manganese(II) oxide (MnO) (No. 166) | PBE | a: 3.183 Å | unit-cell edge length c: 7.454 Å; vs experimental value: a = 4.45 Å (NaCl type, rhombohedrally distorted)
MgZn2O3 (Imm2), (010) surface, 19.4 Å film | HSE06@PBE | calculated bandgap energy: 3.3 eV; vs experimental value: MgZn2O3 (alloy, P63mc): band gap = 3.99 eV (film, optical transmission)
Si<sub>5</sub>GeC<sub>2</sub> (No. 111) | PBEsol | bulk elastic modulus: 127 GPa
Ni<sub>6</sub>CuAu<sub>5</sub> (No. 25) | PBE (remark: doubtful) | magnetization M: 0.2 Bohr magnetons per atom
TaWMoRu (No. 216) | PBEsol | a: 6.269 Å
yttrium dodecaboride (YB<sub>12</sub>) (No. 225), (001) surface plane, film 11.2 angstroms in thickness | PBE (remark: doubtful: it includes the strain energy of another functional's geometry) | surface formation energy: 3.7 J/m²
Sc<sub>2</sub>AlN<sub>3</sub> (No. 11) | r2SCAN | calculated widest band gap in the vicinity of the Fermi level: 0.832 eV | calculated E<sub>gap</sub> (HOMO-LUMO): 0.832 eV
BaSbBr (No. 43), (010) surface plane, film 7.7 angstroms in thickness | PBEsol | VBM depth below vacuum: 3.2 eV